Within LDA, FeMn2Ni (#25) is found to have a V/N of 10 Å3/atom.

Within rVV10, SO3 (P21/c) is found to have a V/N of 13 Å3/atom. In the lab, it shows a volume of 13.78 Å³/atom (diffraction).

Ca2GaIn3Te8 (#6) ((010) biaxial strain, ε = +1.2%) was studied in HSE06 (remark: without LO-TO splitting), where its ω_max(Γ) equals 216 cm⁻¹.

Within SevenNet-l3i5 (machine-learned potential), delta-AuSn (P63/mmc) (+2% uniaxial strain along [1-100]) (remark: without LO-TO splitting) is found to have an ω_max(Γ) of 109 cm⁻¹.

Within r2SCAN, LaMgNi2P2 (#164) ((11-20) biaxial strain, ε = -1%) is found to have a cell parameter a of 3.950 Å, a unit-cell parameter c of 6.957 Å, a mass density of 5.999 g/cm3, a mean distance to the closest neighbouring atom of 2.459 Å, a d_min(La–first shell) of 3.019 Å and a first-shell La bond distance (max.) of 3.479 Å.

Within PBEsol, ordered Hg0.2Zn0.8Te (#160) (pressure: 0.5 GPa) is found to have a V/N of 29 Å3/atom.

wurtzite magnesium telluride (sheared by +1.5% between the [11-20] and [0001] axes) was studied in PBEsol, where its strain energy Es equals 0.232 meV/atom and its shearing stress equals 0.148 GPa.

Nb2Ru (#164) (pressure: 4 GPa) was studied in r2SCAN, where its V/N equals 16 Å3/atom.